Calculated properties

Calculations on Ir₂UGe₂ in I4/mmm, tetragonal (+2% biaxial strain in the (001) plane) with HSEsol (remark: not the ground state) yield a density of states within about 0.2 eV of the Fermi level of 0.318 states/eV per atom, a spin polarisation near the Fermi level of 5.23 % and a largest spin moment on one atom of 2.125 μB.
Calculations on Al₂Cu₃Nb in P6₃/mmc, hexagonal with SevenNet-0 (machine-learned potential) yield an elastic constant C44 of 6.06 GPa, a Poisson's ratio (Hill average) of 0.443, a longitudinal speed of sound in a polycrystal of 4.897 km/s, a transverse speed of sound in a polycrystal of 1.561 km/s and an elastic Debye temperature of 220.3 K.
Calculations on Ba6Mo3O14 in P3 with LDA yield a net magnetic moment of 0.07 μB per atom.
Calculations on corundum-type vanadium sesquioxide (-0.5% biaxial strain in the (11-20) plane) with r2SCAN yield a volume of 10.0 Å³ per atom. As measured, unstrained V2O3 (R-3c) has a volume of 9.86 Å³/atom (diffraction).
With PBEsol, we obtain for Mg4ZnSeTe4 in I-4m2 an elastic Debye temperature of 197.1 K.
Calculations on TlHBr₂ in I4/mcm, tetragonal (+4.5% shear strain between [110] and [001]) with PBEsol yield a hole mass (harmonic mean over directions) of 0.526 m_e, an energy relative to the unstrained cell of 1.143 meV/atom and a shear stress of 0.305 GPa.
Calculations on CoNi3Se4 in P-43m (-0.5% biaxial strain in the (110) plane) with PBEsol (remark: doubtful: differences from other cells or methods may come from unequal k-meshes, smearings or other settings) yield a magnetocrystalline anisotropy (positive for an easy axis) of 0.000 meV/atom and a magnetocrystalline anisotropy per volume (positive for an easy axis) of 0.001 MJ/m³.
Calculations on sodium pyrosilicate in P2/c, monoclinic with HSEsol yield a calculated smallest direct gap of 5.079 eV.